La2B2O4SeS (Cm) by hybrid DFT (HSE06) => calculated band gap E<sub>g</sub> 3.7 eV
WTi<sub>3</sub>C<sub>4</sub> (Pmm2, #25) by hybrid DFT (HSE06) => calculated band gap E<sub>g</sub> 0.0 eV
Si2GeSn (Fmm2), at 1 GPa by ωB97X => calculated band gap E<sub>g</sub> 4.3 eV
BaInGe (C2/m, #12) by DFT-PBEsol (remark: doubtful) => e-ph coupling constant 0.179, electron mean free path (EMFP) at room temperature 16.10 nm
TiTaCr<sub>4</sub> (F-43m, #216), under biaxial strain of -1% in the (110) plane by MACE-MPA-0 (machine-learned potential) => lowest zone-centre optic mode frequency (negative when imaginary) 122.9 cm-1
Cu3N (Pm-3m), +1.5% uniaxial strain along [111] by OFR2 (remark: doubtful: the gap is so narrow that the bands may be crossed or inverted) => calculated band gap E<sub>g</sub> 0.1 eV [measured: unstrained Cu3N (anti-ReO3, Pm-3m): optical gap = 1.92 eV (UV-vis absorption)]
BeZn<sub>2</sub>OTe<sub>2</sub> (P6<sub>3</sub>mc, #186) by hybrid DFT (HSE06) => mean atomic volume 21 Å3/atom
LiInTe2 (P3m1) by DFT (r2SCAN) => mean atomic volume 30 Å3/atom
Ga2AlBN4 (P-42m) by DFT (LDA) => average electron effective mass 0.33 m_e
Ca<sub>4</sub>Pt<sub>2</sub>FeNiN<sub>2</sub> (I4/mmm, #139), (001) in-plane biaxial strain of +1.6%, no out-of-plane cell relaxation by DFT (r2SCAN) => calculated band gap E<sub>g</sub> 0.0 eV
SrGaP (P4/nmm, #129) by hybrid DFT (HSE06) => electronic density of states near the Fermi level (within about 0.2 eV) 0.142 states/eV per atom
rock salt CaSe, uniaxial strain ∥ [111]: +1.5%, transverse dimensions constant by DFT (r2SCAN) => ⟨d<sub>NN</sub>⟩ 2.986 Å, distance from selenium to the closest atom in its first coordination shell 2.986 Å, maximum first-shell Se–neighbour separation r<sub>max</sub> 2.986 Å
Y2Sc2Si2N (I4/mmm), on the lattice of Y2Sc2Ge2N by DFT (r2SCAN) => phonon contribution to the basal-plane electrical resistivity at room temperature 98.84 μΩ-cm, c-axis resistivity due to electron-phonon scattering at room temperature 156.2 μΩ-cm, e-ph coupling constant 0.610, electron mean free path (EMFP) at room temperature 2.030 nm
ZrHgSe<sub>2</sub> (R-3m, #166) by PET-OMAD-S (machine-learned potential) => bulk modulus K 24 GPa
GeP (P-3m1, #164) by r2SCANh => calculated min. direct gap 1.335 eV [measured: GeP (C2/m): band gap = 0.9 eV]
Mg<sub>2</sub>MnI<sub>6</sub> (C2/m, #12) by rVV10 => magnetic moment per atom 0.6 μ_B/atom